DFT results

SnMgAs$_2$ [P3m1] by PET-OMAD-S (machine-learned potential) => mean atomic volume 28 Å³/atom
CoFe [Cmmm] by SCAN => mean atomic volume 11 Å³/atom [experimental value: CoFe (Pm-3m): volume = 11.66 Å³/atom (diffraction)]
HfBa$_4$O$_6$ [R-3c], under biaxial strain of +1% in the (0001) plane by PBE => mean atomic volume 19 Å³/atom
CoPtSi$_4$ [R-3m], under 16 GPa by PBEsol => mean atomic volume 13 Å³/atom
ZnCdSSe [P3m1] by PBE => mean atomic volume 25 Å³/atom
ScInN2 [C2/m], -0.5% biaxial strain in the (001) plane by PBEsol => mean atomic volume 12 Å³/atom
TaHfCSi [R3m] by PET-OMat-S (machine-learned potential) => mean atomic volume 15 Å³/atom
Mg2SSe [R3m] by MACE-MPA-0 (machine-learned potential) => mean atomic volume 25 Å³/atom
ordered Ga$_{0.5}$Al$_{0.5}$P [R3m] by GFN1-xTB (tight binding) => mean atomic volume 22 Å³/atom
LaAs [P6$_3$/mmc], hexagonal wurtzite as starting point by SevenNet-0 (machine-learned potential) => mean atomic volume 36 Å³/atom [experimental value: LaAs (Fm-3m): volume = 28.72 Å³/atom (diffraction)]
4H-ZnS, starting from P63mc structure 2 by PBE+D3(BJ) => mean atomic volume 20 Å³/atom [experimental value: volume = 19.81 Å³/atom (4-layer polytype, diffraction)]
SnAuLu [P6$_3$mc], under 6 GPa by MACE-MPA-0 (machine-learned potential) => mean atomic volume 21 Å³/atom [experimental value: SnAuLu (F-43m) at ambient pressure: volume = 23.58 Å³/atom (diffraction)]
ordered In$_{0.5}$Ga$_{0.5}$N [P-4m2], under biaxial strain of -2% in the (001) plane by GFN1-xTB (tight binding) => mean atomic volume 15 Å³/atom
hexagonal-diamond Ge [P6$_3$/mmc], under 4.5 GPa by PET-MAD-S 1.6 (machine-learned potential) => mean atomic volume 22 Å³/atom [experimental value: Ge (Fd-3m) at ambient pressure: volume = 22.63 Å³/atom (298 K, diffraction)]
Ga$_2$AlAs$_3$ [P3m1] by r2SCAN => mean atomic volume 23 Å³/atom
CsNaSe [P4/nmm] by PBE => mean atomic volume 35 Å³/atom [experimental value: volume = 33.56 Å³/atom (diffraction)]